DFT results

Formula  Symmetry  System  expt.  Method  Result
CsIF  I4/mmm  -  -  EV93  hole effective mass (harmonic mean over directions) 1.705 m₀
Co₃Sn₄  R3̄m  -  -  DFT (PBEsol)  magnetization M 0.2 μB per atom
orthorhombic MnCoSi  Pnma  +2% biaxial strain in the (001) plane  unstrained MnCoSi (Pnma): volume = 12.27 Å³/atom (diffraction)  DFT (PBEsol)  volume 12 Å3/atom
CaCrMoO₆  Cm  -  -  PBEsol+DMFT  maximum PM-phase persistent d-shell moment 1.833 μB; maximum instantaneous local moment of a d shell 2.258 μB